| Compound | Symmetry | Method | Cell volume per atom [Å³/atom] | experiment |
|---|---|---|---|---|
| Zr5FePt2 | Pbam | PBEsol | 19 | - |
| VFe4AlSi2 | R-3m | PET-OMat-S (machine-learned potential) | 11 | - |
| Al3AsSb2 | P6_3mc, #186 | PBEsol | 27 | - |
| Os2Mn8SiGe | C2/m, #12 | r²SCAN | 14 | - |
| chalcopyrite magnesium silicon nitride | I-42d, #122 | PET-OMat-S+D3(BJ) (machine-learned potential) | 11 | - |
| NbScSi | P4/nmm, #129 | PBEsol | 18 | - |
| CdI2-type SiS2 | P-3m1 | rVV10 | 19 | SiS2 (I-42d): volume 21.34 Å³/atom (diffraction) |
| Al4CuPdCa2 | Amm2, #38 | PBEsol | 19 | - |
| Mo6BaKTe6 | P-6, #174 | r2SCAN-L | 27 | - |
| GaAlLi2Se4 | C2, #5 | PET-OMat-S (machine-learned potential) | 24 | - |
| Al2SrBa | Cmcm, #63 | PET-OMAD-S (machine-learned potential) | 39 | - |
| GaFe5 | C2/m, #12 | MACE-MPA-0 (machine-learned potential) | 12 | - |